First-principles data

When YPbPS in P4/mmm (+2.4% biaxial strain in the (001) plane) is calculated with AM05, the computed VBM–CBM gap is 0.0 eV.

When ordered MoS0.5Se1.5 in Imm2 is calculated with rev-vdW-DF2, the computed VBM–CBM gap is 0.8 eV.

In the lab, unstrained Ba2CdB6O12 (R-3) shows a band gap of 4.59 eV (powder, UV-vis-NIR diffuse reflectance). We ran PBE on Ba2CdB6O12 in R-3 (on the lattice of Ba2CoB6O12) and found that its computed VBM–CBM gap is 4.9 eV.

When LuInN2 in P4/mmm is calculated with HSE06, the computed VBM–CBM gap is 0.7 eV.

In experiments on LiBr (Fm-3m), the band gap is 7.95 eV (NaCl structure). We ran PBE0@PBE on NaCl-type lithium bromide and found that its computed VBM–CBM gap is 7.1 eV.

In experiments on unstrained SrRu2As2 (I4/mmm), the band gap is 0 eV (a metal, no gap). We ran LDA on SrRu2As2 in I4/mmm (uniaxially strained by -3% along [100]) and found that its computed VBM–CBM gap is 0.0 eV.

We ran HSE06 on YNbO2S2 in P-4m2 and found that its computed VBM–CBM gap is 0.8 eV.

We ran LDA on ordered W0.5Mo0.5Si2 in P2 ((001)-plane biaxial strain: +3%) and found that its computed VBM–CBM gap is 0.0 eV.

When Mg2HgSeTe2 in I-4m2 (+2.4% biaxial strain in the (001) plane) is calculated with PBE, the computed VBM–CBM gap is 0.7 eV.

We ran HSEsol on VSe in Cmcm and found that its computed VBM–CBM gap is 2.1 eV.

Experiment gives SrHfO3 (Pm-3m) a band gap of 6.1 eV (cubic perovskite). We ran LDA on cubic perovskite strontium hafnate and found that its computed VBM–CBM gap is 3.6 eV.

We ran PBE on CuInO2 in P4mm (at 8 GPa) and found that its computed VBM–CBM gap is 0.0 eV.